Task: estimate the r2SCAN+rVV10 result for barium manganese tin sulfide (BaMnSnS₄) (No. 43).
Answer: net spin moment 0.00 μ_B/atom

Q: What does r²SCAN give for MnFe₂Co intermetallic (No. 139)?
A: The heat of formation is 0.04 eV/atom.

Task: estimate the r²SCAN result for alpha-gallium mononitride.
Answer: net spin moment 0.00 μ_B/atom

Q: What does r²SCAN give for a (102) slab of Ti₂ZnAl intermetallic (No. 123)?
A: The surface energy γ is 1.75 J/m^2.

Q: What does r²SCAN give for double perovskite Sr₂CdTeO₆?
A: The ε_s is 13.7.

Task: estimate the r2SCAN+U result for a (100) slab of magnesium nickel oxide (Mg₃NiO₄) (No. 221).
Answer: surface energy γ 1.12 J/m^2

Q: What does r²SCAN give for a (101̄1) slab of yttrium copper silicide (YCuSi) (No. 194)?
A: The surface energy γ is 1.56 J/m^2.

Task: estimate the r²SCAN result for Sc₂Al intermetallic (No. 194).
Answer: density 3.04 g cm⁻³, energy relative to competing phases -20 meV per atom, cohesive energy (E_coh) 4.26 eV/atom and density of states at the Fermi energy 0.90 per eV per atom

Task: estimate the r²SCAN result for a Li interstitial defect in strontium bismuth oxide (SrBiO₃) (No. 14) (remark: may include the filling of a band).
Answer: binding energy of a single interstitial Li atom 1.06 eV and single-Li insertion potential 1.06 V

Q: What does r²SCAN give for magnesium vanadium oxide (MgVO₃) (No. 63) (bands: r2scan)?
A: The bandwidth W of the frontier d manifold is 0.75 eV, the largest transfer integral within the frontier d-band manifold is 0.125 eV and the on-site energy spread within the frontier d manifold is 0.00 eV.

Q: What does GGA-PBEsol give for LaCo2Ga (Pmma)?
A: The theoretical VBM–CBM gap is 0.00 eV.

Task: estimate the r2SCAN+D4 result for PuBr₂Cl₂ (No. 65).
Answer: average volume per atom 32.2 Å³ per atom

Task: estimate the r²SCAN result for rock salt barium monosulfide (No. 225).
Answer: density 4.20 g cm⁻³ and energy relative to competing phases -334 meV per atom
As measured, it has a density of 4.25 g/cm³ (cubic, 298 K).

Task: estimate the the RPA on a reaction (on r2SCAN's orbitals, with some energies from r2SCAN) result for KMgBi intermetallic (No. 129) (remark: with the correction of another form of a product).
Answer: ΔE_RPA for release of Mg(s) 1.01 eV per Mg atom

Q: What does r2SCAN+rVV10 give for BaSe₂S (No. 4)?
A: The density is 5.07 g cm⁻³, the energy relative to competing phases is 1 meV per atom and the cohesive energy (E_coh) is 3.96 eV/atom.

Task: estimate the r2SCAN+rVV10 result for tetragonal AISe.
Answer: average volume per atom 27.6 Å³ per atom
In the lab, it shows a volume of 27.27 Å³/atom (diffraction).

Q: What does r²SCAN give for a (112̄0) slab of silver cadmium fluoride (Ag₆CdF₁₂) (No. 148)?
A: The WF is 6.44 eV.

Q: What does r2SCAN+U give for Ti3O5 (C2/m)?
A: The largest atomic magnetic moment is 0.59 μ_B, the magnetization is 0.00 T and the energy of the lowest non-ferromagnetic order relative to the ferromagnetic state is -65 meV per magnetic atom.

Q: What does r²SCAN give for a (301) slab of Pd₈In intermetallic (No. 139)?
A: The WF is 5.03 eV.

Q: What does a learned potential, at 300 K with vibrations, on a structure that the potential relaxed and DFT didn't give for HfTa2B4 (Immm)?
A: The volume at 300 K from a machine-learned potential including vibrational effects is 10.70 Å³ per atom.

Q: What does r²SCAN give for L21 Co₂FeAl?
A: The elastic shear modulus is 120 GPa and the Young's modulus of elasticity is 302 GPa.

Q: What does r²SCAN give for Sc₅Sb₃S (No. 193)?
A: The N(E_F) divided by the mean N(E) on the emptier side is 1.68 and the mean DOS on the emptier side of the Fermi level is 0.37 per eV per atom.

Q: What does r²SCAN give for schiavinatoite (NbBO₄)?
A: The theoretical hydrostatic band-gap deformation potential (∂E_g/∂ ln V) is -6.40 eV, the pressure coefficient of the energy gap (dE_g/dp) is 23.4 meV per GPa and the theoretical derivative of the smallest direct bandgap with respect to ln V is -6.05 eV.

Task: estimate the r²SCAN result for Ga2Si2O7 (C2/c).
Answer: average volume per atom 11.1 Å³ per atom